{"formula": "Au3CsO2", "sg": "P-3m1, #164", "xc": "PBE+D3", "calculated electronic band gap [eV]": 1.88}
{"formula": "ordered Mg0.25Zn0.75O", "sg": "Amm2, #38", "case": "-1% uniaxial strain parallel to [010]", "lab value": "Mg0.25Zn0.75O (alloy, P63mc): band gap = 3.83 eV (film, optical absorption)", "xc": "HSE06@PBE", "calculated electronic band gap [eV]": 2.98}
{"formula": "BiNbLi2O6", "sg": "R-3, #148", "case": "+2.4% (0001) biaxial strain", "xc": "HSE06@PBE", "calculated electronic band gap [eV]": 2.87}
{"formula": "platinum(IV) sulfide (PtS2)", "case": "freestanding sheet", "xc": "HSE06", "calculated electronic band gap [eV]": 2.67}
{"formula": "cubic strontium hafnate", "lab value": "band gap = 6.1 eV (cubic perovskite)", "xc": "GW (G₀W₀@PBE)", "calculated electronic band gap [eV]": 5.60}
{"formula": "Zr2SSe3", "sg": "P3m1", "xc": "B3LYP", "calculated electronic band gap [eV]": 1.29}
{"formula": "ordered WS0.75Se1.25", "sg": "Cm, #8", "case": "Cm chemical order, 55% hetero-pairs", "xc": "PBE0@PBE", "calculated electronic band gap [eV]": 2.07}
{"formula": "Sn6Cu5Co", "sg": "R-3, #148", "case": "-1.5% (0001) biaxial strain", "xc": "AM05", "calculated electronic band gap [eV]": 0.00}
{"formula": "Al5CuNi2Ru2", "sg": "P2/m, #10", "xc": "rev-vdW-DF2", "calculated electronic band gap [eV]": 0.00}
{"formula": "fluorite cadmium(II) fluoride", "sg": "Fm-3m, #225", "lab value": "band gap = 8.0 eV (cubic fluorite)", "xc": "GW (G₀W₀@PBE)", "calculated electronic band gap [eV]": 5.30}
{"formula": "rock-salt NaF", "sg": "Fm-3m", "lab value": "band gap = 11.5 eV", "xc": "LDA", "calculated electronic band gap [eV]": 6.40}
{"formula": "wurtzite AlN", "sg": "P63mc", "lab value": "band gap = 6.2 eV (2H, direct)", "xc": "GW (G₀W₀@PBE)", "calculated electronic band gap [eV]": 5.63}
{"formula": "pyrite-type ruthenium disulphide", "lab value": "band gap = 1.4 eV (laurite, approximate value)", "xc": "GW (G₀W₀@PBE)", "calculated electronic band gap [eV]": 0.51}
{"formula": "Cu2BaO2", "sg": "I41/amd, #141", "case": "-1.5% (100) biaxial strain", "xc": "LDA+U", "calculated electronic band gap [eV]": 1.60}
{"formula": "MgZnO2", "sg": "P3m1", "case": "+3% biaxial strain in the (0001) plane", "lab value": "Mg0.5Zn0.5O (alloy): band gap = 4.5 eV (film)", "xc": "r2SCAN", "calculated electronic band gap [eV]": 1.76}
{"formula": "NiPtRu2Si4", "sg": "Pm, #6", "case": "with the lattice vectors of Ru2PtNiGe4", "xc": "PBE", "calculated electronic band gap [eV]": 0.00}
{"formula": "HfZr2TiO8", "sg": "I-42m", "case": "-1.5% uniaxial strain along [100]", "xc": "PBE", "calculated electronic band gap [eV]": 3.45}
{"formula": "lutetium tantalate (LuTaO4)", "sg": "Cmmm, #65", "xc": "HSE06@PBE", "calculated electronic band gap [eV]": 4.61}
{"formula": "GeSi2", "sg": "P3m1", "case": "+2% uniaxial strain along [0001], other dimensions held", "xc": "PW91", "calculated electronic band gap [eV]": 0.55}
{"formula": "alpha-titanium", "sg": "P63/mmc, #194", "case": "+1.5% uniaxial strain parallel to [1-100]", "lab value": "unstrained Ti (P63/mmc): band gap = 0 eV (a metal, no gap)", "xc": "revPBE", "calculated electronic band gap [eV]": 0.00}
{"formula": "scandium aluminate (ScAlO3)", "sg": "R3c, #161", "case": "uniaxial ε_[0001] = -3.6%, ε⊥ = 0", "xc": "MS2", "calculated electronic band gap [eV]": 5.14}
{"formula": "Al2O3", "sg": "R-3", "lab value": "Al2O3 (R-3c): band gap = 9.0 eV", "xc": "GW (G₀W₀@PBE)", "calculated electronic band gap [eV]": 8.49}
{"formula": "Al2CoIr", "sg": "P4/mmm, #123", "case": "+2.4% uniaxial strain parallel to [100]", "xc": "PBEsol", "calculated electronic band gap [eV]": 0.00}
{"formula": "NbMoN2", "sg": "P-3m1", "case": "+1% biaxial strain in the (0001) plane", "xc": "AM05", "calculated electronic band gap [eV]": 0.00}